Calculated properties

[DFT-HSE06] SrGeTeO6 (space group P312, No. 149): calculated direct gap Eg,dir = 5.319 eV
[DFT-HSE06] CaGaAlS4 (space group P4/nbm, No. 125): calculated direct gap Eg,dir = 3.797 eV, hole eff. mass (directional harmonic avg.) = 0.756 m₀
[DFT-HSE06] vacancy-ordered double perovskite cesium tellurium bromide (space group Fm-3m, No. 225), keeping the Cs2TeCl6 lattice: calculated direct gap Eg,dir = 2.832 eV
[DD-r2SCANH] VF5 (space group Cc): calculated direct gap Eg,dir = 8.418 eV
[r2SCAN-L] Pb4CdSe2Te3 (space group R3m, No. 160): calculated direct gap Eg,dir = 1.021 eV
[DD-RSH-CAM] Pb2O3 (lead sesquioxide) (space group P2_1/c, No. 14), +3% [100] uniaxial strain, lateral dimensions fixed: calculated direct gap Eg,dir = 2.558 eV
[M06-SX] BaO (barium oxide) (space group P6_3/mmc, No. 194): calculated direct gap Eg,dir = 3.245 eV; vs observed: BaO (NaCl type, Fm-3m): smallest direct gap 3.98 eV (single crystal, 2 K, direct gap at X point)
[DFT-HSE06] KCdSbI5Br (space group P1): calculated direct gap Eg,dir = 3.180 eV
[DFT-HSE06] CdSe (cadmium selenide) (space group Fm-3m, No. 225) (remark: doubtful): calculated direct gap Eg,dir = 1.807 eV; vs observed: CdSe (wurtzite, P63mc): band gap 1.73 eV (at Γ)
[DFT-HSE06] Cu2InAlO4 (space group C2/m, No. 12): calculated direct gap Eg,dir = 2.665 eV
[DD-PBE0] Ba4SeS5 (space group Cm): calculated direct gap Eg,dir = 3.142 eV
[PBE0] KZn2BO3Cl2 (space group R32), +1.5% biaxial strain in the (0001) plane, other dimensions held: calculated direct gap Eg,dir = 6.602 eV, strain energy per atom = 3.793 meV per atom, mean in-plane stress σ∥ (positive = tensile) = 1.883 GPa
[HSE12s] sodalite-type tetracalcium trialuminate: calculated direct gap Eg,dir = 5.846 eV
[WC] Na2PdO3 (space group C2/m): calculated direct gap Eg,dir = 1.307 eV
[DFT-PBEsol] Sr2CaPbTe4 (space group P2/m, No. 10), uniaxially strained by +1% along [001]: calculated direct gap Eg,dir = 1.906 eV
[r2SCANh] Sr2AsCl (space group R-3m, No. 166), +3% (0001) biaxial strain, out-of-plane dimension fixed: calculated direct gap Eg,dir = 2.188 eV
[r2SCAN0] CdSiTeO6 (space group P312): calculated direct gap Eg,dir = 6.361 eV
[HSE06+D3(BJ)] BiIn3Se6 (space group Pm, No. 6): calculated direct gap Eg,dir = 1.622 eV
[evGW0@r2SCAN] SrMg2F6 (space group P-31m, No. 162): calculated direct gap Eg,dir = 12.05 eV
[DFT-PBEsol] SiSe2 (silicon diselenide) (space group I-42d, No. 122), at 6 gigapascals: calculated direct gap Eg,dir = 1.216 eV
[DFT-PBEsol] RbLiZnS2 (space group I-4m2, No. 119): calculated direct gap Eg,dir = 2.551 eV
[DFT-HSE06] cubic CaSiO3 perovskite (space group Pm-3m), +2% uniaxial strain along [001], other dimensions held: calculated direct gap Eg,dir = 6.619 eV, strain energy per atom = 4.147 meV per atom, axial stress under uniaxial loading (tensile positive) = 7.080 GPa
[DFT-HSE06] MgTiIrGa (space group F-43m), +2% uniaxial strain along [111], other dimensions held: calculated direct gap Eg,dir = 1.685 eV, strain energy per atom = 5.318 meV per atom, axial stress under uniaxial loading (tensile positive) = 5.793 GPa
[DFT-HSE06] K2ThCu2S4 (space group C2/m, No. 12): calculated direct gap Eg,dir = 2.092 eV; vs observed: band gap 2.17 eV (optical measurement)